Calculated properties

Calculations on Hg₄SSe₃ (C2/m) with MACE-MPA-0 (machine-learned potential) yield a ΔHf of -0.04 eV/atom.
Calculations on L12 Fe₃Ga (+1.5% [111] uniaxial strain, lateral dimensions fixed) with PBEsol yield a mean nearest-neighbour (NN) spacing of 2.544 Å, a minimum distance from Ga to its nearest neighbors of 2.544 Å and a longest Ga–X distance (X = first-shell neighbor) of 2.570 Å.
With HSE06, we obtain for Ba₂IrO₄ (I4/mmm) (+1.6% biaxial strain in (100), no Poisson relaxation) a calculated Eg of 0.00 eV. Experiment gives Ba2IrO4 (I4/mmm) a band gap of 0.11 eV (film, 295 K, optical absorption edge).
Calculations on C₇H₅P (Pc) (under uniaxial strain of +0.5% in the [010] direction) with r2SCAN+D3(BJ) yield a cell volume per atom of 11.9 A^3/atom.
With evGW0@r2SCAN, we obtain for SiO₂ (Cc) a calculated Eg (direct) of 9.110 eV. Experimentally, SiO2 (P42/mnm) has an optical gap of 8.75 eV (single crystal, 290 K, optical absorption threshold).
Calculations on ScNi₂Pt₂Au (Imm2) (biaxially strained by +2.4% in the (001) plane) with r2SCAN yield a longest Sc–X distance (X = first-shell neighbor) of 3.152 Å and an εzz (z normal to the (001) plane) of -2.398 %.
Calculations on AlTi4W5 (P4/mmm) with r2SCAN yield a calculated Eg of 0.00 eV.
Calculations on RuNiCu₉Al (P3m1) with PBEsol yield a unit-cell parameter a of 4.043 Å, a lattice parameter c of 9.968 Å, a crystallographic density Dx of 8.927 g/cm^3 and a mean nearest-neighbour (NN) spacing of 2.443 Å.
Calculations on PdAu₆In₂ (C2/m) with HSE06 (remark: doubtful: it includes the strain energy of another functional's geometry) yield a ΔHf of -0.24 eV/atom.
With r2SCAN+rVV10, we obtain for SnGeSTe (Pm) a cell volume per atom of 26.5 A^3/atom.
Calculations on Ti₅Ni₃ (P4/mmm) (+2.4% biaxial strain in (001), no Poisson relaxation) with r2SCAN yield an electronic density of states near the Fermi level (within about 0.2 eV) of 1.013 states/eV per atom, a strain energy per atom of 14.92 meV/atom and a mean biaxial stress (tension positive) of 7.308 GPa.
Calculations on YLuH₂O₂S₂ (Pm) (+2.4% biaxial strain in (001), no Poisson relaxation) with PBEsol yield a calculated Eg (direct) of 3.016 eV.